DFT results

compound; space group; case; method; result; experiment
Sr5VSb4; No. 146; -; r²SCAN; volume 33.5 Å³/atom; -
(101) Hg2PoTe surface; No. 55; -; r²SCAN+rVV10; surface energy 0.29 J/m2; -
Mg2TiO3(SeO3); No. 2; nonmagnetic calculation; r²SCAN+rVV10; formation energy -2.52 eV/atom; -
CoBeSi; No. 129; -; r²SCAN; volume 10.3 Å³/atom; -
La4BiSbO10; No. 2; nonmagnetic calculation; r²SCAN+rVV10; theoretical band gap 3.34 eV; -
CrNiSi2; No. 12; -; PET-OMat, harmonic, on a structure that the potential relaxed and DFT didn't; "lowest optical phonon at Γ (negative if imaginary) by a learned potential 144 cm⁻¹; highest phonon at Γ without the LO shift by a learned potential 419 cm⁻¹; lowest phonon among the waves that double the cell (negative if imaginary) by a learned potential 100 cm⁻¹; most imaginary phonon (negative, or 0 if there is none) by a learned potential 0 cm⁻¹; top of the phonon spectrum by a learned potential 424 cm⁻¹; mean phonon frequency by a learned potential 258 cm⁻¹"; -
MgBeH4; No. 62; -; r²SCAN; volume 9.0 Å³/atom; -
Al3C2N; No. 186; -; r²SCAN; formation energy -0.27 eV/atom; -
Rh3V2O10; No. 14; -; r²SCAN+DMFT at 600 K, paramagnetic; "mass enhancement by DMFT 1.20; electronic heat capacity coefficient γ by DMFT, per formula unit 42.0 mJ/(mol K²); largest instantaneous local moment along one axis by DMFT 1.45 μB; paramagnet's largest lasting local moment along one axis by DMFT 0.20 μB; paramagnet's gap by DMFT 0.0 eV"; -
beta-NaFeO2-type magnesium tin nitride; -; -; derived from r²SCAN and from AFQMC on cohesion (with the RPA's size correction); cohesive energy by AFQMC per volume 0.302 eV/Å³; -
Mg2Ga2PN5; No. 36; -; r²SCAN+rVV10; "density 4.33 g/cm³; energy above competing phases 65 meV/atom; cohesive energy 4.65 eV/atom"; -
2H-niobium diselenide; -; -; r²SCAN+rVV10; theoretical band gap 0.00 eV; band gap 0 eV (a metal, no gap)
MgNb2Si; No. 8; -; r²SCAN; volume 17.9 Å³/atom; -
Y7Ge; C2/m; -; r²SCAN; "largest atomic moment 0.34 μB; magnetisation 0.00 T; size of the spin polarisation at Fermi level 0.00 %"; -
WMn4Fe; No. 65; -; r²SCAN; "largest atomic moment 3.49 μB; magnetisation 0.37 T; size of the spin polarisation at Fermi level 32 %; lead of parallel spins over the best other order -166 meV per magnetic atom"; -
YCuNiS4; Pm; -; r²SCAN+rVV10; volume 17.6 Å³/atom; -
CoNiAs; No. 63; -; r²SCAN; volume 12.2 Å³/atom; -
AgHg2GaTe4; I-42m; (110) surface; r²SCAN+rVV10; surface energy 0.33 J/m2; -
NiO; Fm-3m; -; r²SCAN+U; "shear modulus 106 GPa; Young's modulus 273 GPa"; shear modulus 90.77 GPa (single crystal, 298 K), Young's modulus 231.9 GPa (single crystal, 298 K)
FeGaB; No. 166; -; r²SCAN; "density 6.72 g/cm³; energy above competing phases 77 meV/atom; cohesive energy 4.66 eV/atom; states at Fermi level 0.25 per eV per atom"; -
Ti2FeRh2Sn2; No. 160; -; r²SCAN; "density 8.42 g/cm³; energy above competing phases 14 meV/atom; cohesive energy 5.08 eV/atom; states at Fermi level 0.41 per eV per atom"; -
CuAl2SbO6; No. 58; -; r²SCAN+rVV10; formation energy -2.18 eV/atom; -
Fe2W2O9; No. 36; -; r²SCAN+U; volume 14.3 Å³/atom; -
MgTa2N4; No. 9; -; r²SCAN; "shear modulus 72 GPa; Young's modulus 191 GPa"; -